| Formula | Space group | System | Theory | Remark | Result | expt. |
|---|---|---|---|---|---|---|
| AuBe5-type ZrCu5 | - | - | PBE | - | density of states N(E) averaged over approximately EF ± 0.2 eV 0.571 states/eV per atom | - |
| rhombohedral In5As2Sb3 | R3m | - | PET-OMAD-S (machine-learned potential) | - | lowest zone-center optical phonon frequency (negative if imaginary) 26.58 1/cm | - |
| tetragonal MgScS2I | I-4m2 | -1.5% biaxial strain parallel to (001) | r2SCAN | - | calculated Eg 2.48 eV | - |
| tetragonal Ba2HfZrO6 | P4/mmm | 6 GPa | PBE | doubtful | hole effective mass (harmonic mean over directions) 1.234 m0 | - |
| InAlSb2 | Cm | +2% uniaxial strain along [001] | PBEsol | - | calculated Eg (direct) 0.379 eV | - |
| cubic Tl2MgZnH6 | Fm-3m | +2.4% biaxial strain parallel to (110) | WC | - | electron effective mass 0.26 m0 | - |
| monoclinic InGa3N4 | Cm | - | r2SCAN | - | calculated Eg (direct) 1.411 eV | InGa3N4 (alloy, P63mc): band gap 2.55 eV (film, 105 nm, 295 K, optical transmission) |
| bcc Mo | - | - | PBE | - | density of states N(E) averaged over approximately EF ± 0.2 eV 0.634 states/eV per atom; mean Fermi speed 7.815 10⁵ m/s; Hill shear modulus 120.3 GPa; aggregate Young's modulus Y (VRH) 312.9 GPa; C11 465.4 GPa; C12 159.4 GPa | shear modulus 125 GPa (bcc, polycrystal), Young's modulus 331 GPa (wire), C11 463.7 GPa (bcc, 298 K), C12 176 GPa (bcc) |
| tetragonal HfZrSi2O8 | I-4 | - | PBE | - | lowest zone-center optical phonon frequency (negative if imaginary) 164.3 1/cm; ε∞ (isotropic average) 4.428 | - |
| tetragonal SnCSi14 | P-42m | - | PET-OMat-S (machine-learned potential) | without LO-TO splitting | highest Γ-point phonon frequency 610 1/cm | - |
| tetragonal Nb4Pd3P8 | P-4m2 | 6 GPa | AM05 | - | density of states N(E) averaged over approximately EF ± 0.4 eV 0.400 states/eV per atom | - |
| LiCuGa2Se4 | I-4 | - | SevenNet-l3i5 (machine-learned potential) | - | lowest zone-center optical phonon frequency (negative if imaginary) 62.40 1/cm | - |